When orthorhombic Ti3Sn (under biaxial strain of +1% in the (010) plane) is calculated with DFT (PBE), the lattice constant a is 5.830 Å, the lattice constant b is 10.39 Å, the lattice constant c is 4.794 Å, the density is 6.000 g/cm³, the mean distance to the nearest neighbour is 2.867 Å and the shortest distance from Ti to its first shell of neighbours is 2.825 Å. In the lab, Ti3Sn (Cmcm) shows a = 5.87, b = 10.37, c = 4.76 Å (93 K, powder X-ray diffraction, on the paper's own axes). In the lab, unstrained Ti3Sn (P63/mmc) shows a density of 6 g/cm³.